- AlBiS₂ [C2/c]: hybrid DFT (HSE06) enthalpy of formation -0.8 eV/atom
- Te [P3121], at 1.5 GPa: DFT (r2SCAN) bulk modulus B0 30 GPa; vs experimental value: Te (P3121) at ambient pressure: bulk modulus 23 GPa (measurement temperature between 1 and 300 K)
- Mg₂S₃TeZn₂ [Amm2], -2.4% uniaxial strain along [010]: r²SCAN+D3(BJ) ΔE vs. the undeformed cell 2.975 meV/atom, axial stress under uniaxial loading (tensile positive) -1.741 GPa
- AuHfPd₂ [I4/mmm]: DFT (r2SCAN) density of electronic states g(E) within roughly 0.2 eV on either side of the Fermi level 0.295 states/eV per atom, mean Fermi velocity ⟨vF⟩ 6.543 10⁵ m/s
- O₄SnSr₂ [Cmce]: hybrid DFT (HSE06) computed VBM–CBM gap 4.7 eV; vs experimental value: optical gap 4.6 eV (roughly, at an unstated temperature, by optical absorption)
- YCd2BiO6 [R3]: hybrid DFT (HSE06) enthalpy of formation -1.7 eV/atom
- BeZn3STe3 [R3m]: MACE-MPA-0 (machine-learned potential) Hill-averaged shear modulus GH 23.66 GPa, Hill-averaged Young's modulus 61.37 GPa, C11 87.51 GPa, C12 34.96 GPa, C13 26.00 GPa, C33 104.4 GPa
- Br₃Cd₃Sb [Pm]: DD-PBE0 computed VBM–CBM gap 1.8 eV